Simulation summary

When InAsSe in Pnma, No. 62 is calculated with r2SCAN+rVV10, the formation energy is -0.41 eV per atom.
We ran r²SCAN on a neutral vacant S site in Sc4GeS2 in Cmcm, No. 63 (under sulfur-rich conditions) and found that its formation energy is 4.73 eV.
When KZnPO4 in Pna21 is calculated with r2SCAN+rVV10, the net magnetic moment is 0.00 μB per atom.
We ran r²SCAN on Mg2GeO4 in Imma, No. 74 and found that its volume is 10.3 Å³ per atom. In experiments on Mg2GeO4 (Fd-3m), the volume is 10.01 Å³/atom (diffraction).